[MACE-MPA-0+D3(BJ) (machine-learned potential)] PbSnI6 (R3), -2.4% uniaxial strain along [11-20]: volume = 41.2 Å³ per atom
[GGA-PBE] SiO2 (Cc): volume = 15.8 Å³ per atom [measured: volume 14.74 Å³/atom (diffraction)]
[DFT-LDA] rock-salt CsH (Fm-3m): volume = 28.4 Å³ per atom [measured: volume 32.40 Å³/atom (diffraction)]
[r²SCAN] Ag12Sn3Sb (Pmm2), -3% uniaxial strain along [100]: volume = 18.9 Å³ per atom
[GGA-PBEsol] Cs2Pb2Br3Cl3 (R-3m), (0001) plane strained biaxially by +2%: volume = 38.2 Å³ per atom
[GGA-PBE] Cr3MnGaAl (P4mm): volume = 12.4 Å³ per atom
[GGA-PBEsol] AuInSi (I4mm): volume = 19.1 Å³ per atom
[SevenNet-l3i5+D3(BJ) (machine-learned potential)] Ga4Te2SeS (P3m1): volume = 27.1 Å³ per atom
[DFT-LDA] FeNiGe (P63/mmc), (11-20) plane strained biaxially by +0.8% (remark: doubtful): volume = 11.3 Å³ per atom
[r²SCAN+D4] Cd2SeTe (R3m), -3% biaxial strain in the (0001) plane: volume = 30.6 Å³ per atom
[r²SCAN] Ti2TaW3 (P3m1), (0001) plane strained biaxially by -0.8%: volume = 16.3 Å³ per atom
[GGA-PBEsol] ZrNbTa2Si4 (Pmmm), at 3 GPa: volume = 15.6 Å³ per atom
[GGA-PBE] NbPtS4 (P2/m), at 6 GPa: volume = 18.2 Å³ per atom
[GGA-PBEsol] L10 CoPt (P4/mmm): volume = 12.9 Å³ per atom [measured: volume 13.34 Å³/atom (diffraction)]
[GGA-PBE] rock-salt InN (Fm-3m): volume = 12.9 Å³ per atom [measured: InN (P63mc): volume 15.39 Å³/atom (diffraction)]
[r²SCAN] BAlSb2 (P3m1): volume = 23.7 Å³ per atom